Simulation summary

WC predicts that the (10-10) surface of Sc3As2S [P-3m1] (16.3 Å film) has a WF of 3.82 eV. LDA predicts that a rhombohedral ordered ZnS0.5Te0.5(11-20) slab [R3m] (8.1 Å film) has a VBM depth below vacuum of 5.69 eV. r2SCAN predicts that WMo3P6SbAs [Cm] has a crystal density of 7.457 g/cc, a mean NN distance of 2.345 Å, a cell length a of 11.51 Å, a unit cell dimension b of 3.206 Å, a unit-cell parameter c of 10.31 Å and a β (conventional cell) of 91.41 °. PBEsol gives the (311) surface of BaB6 [Pm-3m] (5.1 Å film) a WF of 3.19 eV. Experiment gives BaB6 (Pm-3m) a work function of 3.5 eV (thermionic emission). r2SCAN gives the (100) surface of YZrBi [I4/mmm] (4.3 Å film) a mean NN distance of 3.097 Å, a separation of the film's two opposite outermost atomic planes of 2.465 Å and a minimum atomic pair distance r_min of 3.030 Å. r2SCAN-L gives a neutral strontium-on-calcium antisite defect (SrCa) in monoclinic Ca1 Nb1 O6 Sr2 [P2_1/c] (40-atom cell) a density of states within about 0.4 eV of the Fermi energy of 0.982 states/eV per atom. r2SCAN predicts that a substitutional antimony impurity at the copper site (SbCu) in orthorhombic Ba2 Cu1 O3 [Immm] (1 in 5) (remark: doubtful: the average over energy may be far from the value at the Fermi level itself, and can even change the other way) has a density of states within about 0.4 eV of the Fermi energy of 0.116 states/eV per atom. HSE06+D3 gives a sheet of orthorhombic In1 Sb1 Se3 [Cmc2_1] (1 layer) a theoretical direct gap Eg,dir of 1.598 eV. Experimentally, bulk In1 Sb1 Se3 (Pnma) has a band gap of 0.92 eV (optical measurement). r2SCAN gives Sc4Ru2ZnGa [R-3m] a cell length a of 4.606 Å, a unit-cell parameter c of 22.58 Å, a crystal density of 6.208 g/cc, a mean NN distance of 2.809 Å and a minimum atomic pair distance r_min of 2.798 Å. HSE06 predicts that a substitutional zirconium impurity at the titanium site (ZrTi) (next to 4 Co, 6 Ti and 4 W) in tetragonal Co3 Ti4 W1 [P4/mmm] (1 in 16) has a substitution energy E_sub of 0.70 eV. MS-B86bl gives a cubic Ba1 Pd1 Si1(001) slab [P2_13] (13.3 Å film) a density of states within about 0.2 eV of the Fermi energy of 0.484 states/eV per atom. r2SCAN gives a cubic Ir1 Mn1 Ti1 Zn1(110) slab [F-43m] (4.2 Å film) (remark: doubtful) a mean NN distance of 2.508 Å, a separation of the film's two opposite outermost atomic planes of 2.432 Å and a minimum atomic pair distance r_min of 2.469 Å.